DFT results

DFT (r2SCAN) predicts that Li2AgAsS4 [I-42m] (+3% biaxial strain in the (100) plane) has a volume per atom of 21.3 Å3/atom.

DFT (r2SCAN) predicts that hexagonal gallium sesquisulfide [P61] (+1% biaxial strain in the (0001) plane) has a computed Eg of 2.29 eV. In experiments on unstrained Ga2S3 (monoclinic, Cc), the band gap is 3.05 eV (single crystal, 300 K, thermoreflectance).

r2SCAN+D3(BJ)-ATM predicts that KLuRuH6 [F-43m] has a computed lowest direct band-gap energy E_dir of 2.797 eV.

DFT (PBEsol) predicts that ScRh2NiB [P4/mmm] has a bulk elastic modulus of 207 GPa.

DFT (PBEsol) predicts that RbNaSb2S4 [C2] has a hole effective mass mh* harmonically averaged over directions of 0.747 m0, a shear modulus (VRH average) of 5.80 GPa, an isotropic Young's modulus in the Voigt–Reuss–Hill (VRH) scheme of 15.75 GPa, a Poisson's ratio from the Hill-averaged bulk and shear moduli of 0.357 and a polycrystalline longitudinal sound velocity of 2.711 km/s.

HSEsol predicts that Pt2Cu5Ni [I4/mmm] (+1% biaxial strain in the (100) plane) has a computed Eg of 0.00 eV.

DFT (PBEsol) predicts that ScMgAu2 [P4/mmm] (remark: doubtful) has an average band velocity magnitude at EF of 6.410 10⁵ m/s.

vdW-DF3-opt2 predicts that MgCd2Sn2Te5 [I-4m2] has a volume per atom of 38.4 Å3/atom.